Simulation summary

DFT-PBEsol predicts that C2K2Pt [P-3m1, No. 164] (+1.5% biaxial strain parallel to (11-20)) has a volume of 23.6 Å³/atom.
GFN1-xTB (tight binding) gives Ga4N3P [P-43m, No. 215] (+2% biaxial strain parallel to (111)) a volume of 15.7 Å³/atom.
DFT-PBEsol predicts that Ge2O6Ti [C2, No. 5] (+0.75% biaxial strain parallel to (001)) has a volume of 15.3 Å³/atom.
DFT-PBEsol gives Ba2CuTeO6 [I4/mmm] a volume of 13.3 Å³/atom. Experiment gives Ba2CuTeO6 (I4/m) a volume of 13.50 Å³/atom (diffraction).